DFT results

HSE predicts that orthorhombic hafnium orthosilicate (space group Cmmm, orthorhombic) (+2.4% (001) biaxial strain) has a computed minimum direct energy gap of 3.290 eV.
When Ga4PAs3 (alloy, F-43m) is measured, the band gap is 1.72 eV (film, photoluminescence). PBE0 gives Ga4PAs3 (space group Pc) (+1% biaxial strain in the (010) plane) a computed minimum direct energy gap of 2.234 eV.
When BN (hexagonal (h-BN), P63/mmc) is measured, the smallest direct gap is 6.4 eV (film, 300 K, photocurrent spectroscopy). HSE predicts that hexagonal boron nitride (space group P-6m2, hexagonal) (+3% (0001) biaxial strain) has a computed minimum direct energy gap of 5.564 eV.
HSE06@PBE gives monoclinic ordered WSe1.75Te0.25 (space group Cm, monoclinic) a computed minimum direct energy gap of 1.554 eV.
Experiment gives unstrained YOF (R-3m) a band gap of 7.2 eV (powder). GGA-PBE predicts that rhombohedral yttrium oxyfluoride (+2.4% (0001) biaxial strain) has a computed minimum direct energy gap of 4.939 eV.
HSE gives a 2D form of ordered InSe0.5S0.5 (under an in-plane biaxial strain of +2.4%) a computed minimum direct energy gap of 2.348 eV.
HSE gives hexagonal O6Sc2SiZn (space group P-6m2, hexagonal) a computed minimum direct energy gap of 1.971 eV.
As measured, unstrained GaInO3 (β-Ga2O3 type, C2/m) has a band gap of 3.3 eV (approximate). HSE06@PBE predicts that rhombohedral GaInO3 (space group R-3, rhombohedral) (+1% (0001) biaxial strain) has a computed minimum direct energy gap of 3.393 eV.
HSE06@PBE predicts that Si2N2O (space group Cmc21) (+3% biaxial strain in the (001) plane) has a computed minimum direct energy gap of 6.074 eV.
Experiment gives Al0.5In0.5N (alloy, wurtzite, P63mc) an optical gap of 2.56 eV (film, sputtered on sapphire, degenerate n-type 10^20-10^21 cm-3, Burstein-Moss shifted). GGA-PBEsol predicts that InAlN2 (space group I-42d) has a computed minimum direct energy gap of 1.263 eV.
In experiments on unstrained GeHg2Se4 (low-temperature tetragonal, I-4), the band gap is 1.17 eV. HSE06@PBE predicts that tetragonal GeHg2Se4 (space group I-4, tetragonal) (+1% (100) biaxial strain) has a computed minimum direct energy gap of 1.150 eV.
r²SCAN gives monoclinic BInN2 (space group Cm, monoclinic) a computed minimum direct energy gap of 1.196 eV.
When In0.5Ga0.5N (alloy, wurtzite, P63mc) is measured, the band gap is 1.75 eV (film, 295 K, optical absorption). GW (G0W0 from PBEsol) gives tetragonal ordered In0.5Ga0.5N (space group P-4m2, tetragonal) a computed minimum direct energy gap of 1.138 eV.
In the lab, Sr2GaNbO6 (I4/m) shows a band gap of 3.8 eV (powder, diffuse reflectance). RPBE predicts that Sr2GaNbO6 (space group Fm-3m) has a computed minimum direct energy gap of 3.438 eV.
LDA predicts that monoclinic ordered Si0.5Ge2.5N4 (space group Pm, monoclinic) has a computed minimum direct energy gap of 2.646 eV.
Experiment gives unstrained LaAlO3 (rhombohedral perovskite, R-3c) a band gap of 5.5 eV (single crystal, 300 K, VUV optical absorption). LDA predicts that cubic lanthanum aluminum oxide (uniaxial strain ∥ [111]: -3%) has a computed minimum direct energy gap of 3.341 eV.